{"formula": "BeMgSe2", "sg": "I-42d", "case": "temperature: 300, mass of: Mg, mass: 112.4", "xc": "Boltzmann equation in the hybrid HSE06, with Mg's mass set to 112.4", "coherence fraction κC/κL at 300 K (HSE06 phonon BTE, one element's mass changed) [%]": 1.00, "relative contribution of four-phonon processes to the scattering of heat-carrying modes at 300 K, from the HSE06 Boltzmann transport equation with the atomic mass of one element modified [%]": 6.0, "MFP above which phonons carry half of the heat at 300 K (HSE06 Boltzmann transport, mass of one element altered) [nm]": 136.2, "lattice thermal conductivity along the a axis at 300 K from the Boltzmann transport equation using HSE06, with the mass of one element altered [W m⁻¹ K⁻¹]": 9.35, "HSE06 phonon thermal conductivity in the b direction at 300 K from Boltzmann transport theory with one element's mass artificially altered [W m⁻¹ K⁻¹]": 9.35, "κ_lat,c (300 K, BTE, HSE06, mass substitution on one element) [W m⁻¹ K⁻¹]": 8.09}
{"formula": "Ho6O12W", "sg": "R-3", "xc": "r²SCAN", "lattice contribution to the thermal conductivity at 300 K, maximized over direction (Boltzmann equation, r2SCAN functional) [W m⁻¹ K⁻¹]": 5.07}
{"formula": "AlGeTe3", "sg": "P-31m", "xc": "HSE06", "theoretical minimum vertical gap between the valence and conduction bands [eV]": 1.81, "theoretical energy gap including spin-orbit interaction [eV]": 1.44}
{"formula": "Ca4Se3", "sg": "R-3m", "xc": "r2SCAN+rVV10, from the Fermi surface", "⟨ωp⟩ [eV]": 1.06}
{"formula": "Bi2CaSe4", "sg": "R-3m", "xc": "AMSET without the carriers' screening of phonons (r2SCAN's bands fitted to HSE06's, with spin-orbit coupling)", "μh (AMSET, 600 K) [cm2/V·s]": 32, "maximum p-type power factor at 600 K from AMSET [μW/(cm K²)]": 1.9, "Seebeck coefficient calculated with AMSET at 600 K and a hole concentration of 10¹⁹ cm⁻³ [μV K⁻¹]": 207, "maximum p-type thermoelectric figure of merit at 600 K (assumed κL)": 0.11, "μh (AMSET, 600 K, second-best axis) [cm2/V·s]": 43, "hole POP scattering rate at 600 K (undoped crystal) [per ps]": 171.9}
{"formula": "chalcopyrite CuInSe2", "sg": "I-42d", "case": "temperature: 300", "xc": "r²SCAN", "τ_4ph⁻¹/τ_tot⁻¹ for heat-carrying modes (r2SCAN-BTE, T = 300 K) [%]": 19.3, "thermal-conductivity-weighted median phonon mean free path at 300 K from r2SCAN BTE calculations [nm]": 296.8}
{"formula": "AlFO3Sr2", "sg": "P4/nmm", "xc": "r²SCAN", "κL along a at 300 K (BTE, r2SCAN) [W m⁻¹ K⁻¹]": 8.55, "κ_lat,b (300 K, BTE, r2SCAN) [W m⁻¹ K⁻¹]": 8.55, "lattice thermal conductivity κL in the c direction at 300 K from the phonon BTE with the r2SCAN functional [W m⁻¹ K⁻¹]": 2.89, "thermal-conductivity-weighted median phonon mean free path at 300 K from r2SCAN BTE calculations [nm]": 20.3, "mean κ_lat at 300 K with no phonon–isotope scattering (r2SCAN phonon BTE) [W m⁻¹ K⁻¹]": 6.68, "τ_4ph⁻¹/τ_tot⁻¹ for heat-carrying modes (r2SCAN-BTE, T = 300 K) [%]": 8.6}
{"formula": "AuLuS2", "sg": "P63/mmc", "xc": "r²SCAN", "bulk modulus B0 [GPa]": 65}
{"formula": "Cu2S2Se2SiZn", "sg": "Pc", "xc": "r²SCAN", "bulk modulus B0 [GPa]": 77}
{"formula": "CoNd5Te2", "sg": "Pbam", "xc": "r²SCAN", "average volume per atom [Å³/atom]": 29.1}
{"formula": "BiPtTe", "sg": "P213", "case": "gap: HSE06, wavelength: 193, period: 100, width: 30, height: 300", "xc": "r2SCAN+rVV10, with independent particles", "Re(ñ) of the film at 193 nm": 1.33, "extinction coefficient κ of the film at a wavelength of 193 nm": 2.03}
{"formula": "Y2O2Te", "sg": "C2/c", "case": "temperature: 300", "xc": "PBEsol", "largest principal value of the PBEsol BTE lattice thermal conductivity tensor at 300 K [W m⁻¹ K⁻¹]": 5.72, "directionally averaged isotopically pure lattice thermal conductivity κ_lat at 300 K from the Boltzmann transport equation with the PBEsol functional [W m⁻¹ K⁻¹]": 4.41, "four-phonon scattering fraction for heat-carrying phonons at 300 K (BTE, PBEsol) [%]": 9.0, "mean free path at which the normalised cumulative κph reaches 0.5 at 300 K in PBEsol BTE calculations [nm]": 5.9, "κ_lat (a axis, 300 K, PBEsol BTE) [W m⁻¹ K⁻¹]": 2.18, "BTE-calculated LTC parallel to the b axis at 300 K using the PBEsol functional [W m⁻¹ K⁻¹]": 5.72}
{"formula": "Cu2Mg3O5", "sg": "C2/m", "xc": "r2SCAN+U", "magnetic moment per atom [μ_B/atom]": 0.00}
{"formula": "Au2Ti", "sg": "I4/mmm", "xc": "PBEsol", "average volume per atom [Å³/atom]": 16.4, "expt.": "volume = 16.74 Å³/atom (diffraction)"}
{"formula": "Cr4Mo", "sg": "I4/m", "xc": "r²SCAN", "ratio of the second-largest to the largest principal plasma energy": 0.86, "solar absorptance αs (flat surface) [%]": 45, "light transmittance τv of a layer of thickness 200 nm under daylight illumination [%]": 0.00, "−ε1/ε2 at 555 nm": 0.00, "optical reflectance for 555 nm light [%]": 58, "reflectance contrast between polarisations at 555 nm [points]": 2}
{"formula": "PaN", "sg": "Fm-3m", "xc": "r2SCAN, with independent particles", "extinction coefficient κ of the film at a wavelength of 365 nm": 0.77, "Re(ñ) of the film at 365 nm": 2.67}